Simulation summary

Au3NbTe4 (P-43m) by r2SCAN+rVV10 → average volume per atom 29.9 Å3/atom
TlInS2 (I4/mcm) by r2SCAN+rVV10 → average volume per atom 25.2 Å3/atom; vs experiment: TlInS2 (P63/mmc): volume = 23.63 Å³/atom (diffraction)
MgTi4N2 (R-3m) by r²SCAN → average volume per atom 13.6 Å3/atom
Ni2CoGaSe4 (P1) by r²SCAN → average volume per atom 20.8 Å3/atom
thallium molybdenum fluoride TlMoF4 (C2/c, No. 15) by r2SCAN+U → average volume per atom 16.5 Å3/atom
yttrium zirconium fluoride YZrF7 (Cmcm, No. 63) by r²SCAN → average volume per atom 17.5 Å3/atom
palladium telluride Pd3Te4 (R-3m, No. 166) by r2SCAN+rVV10 → average volume per atom 23.3 Å3/atom
thorium gold silicide ThAu2Si2 (I4/mmm, No. 139), no spin by PBE → average volume per atom 19.4 Å3/atom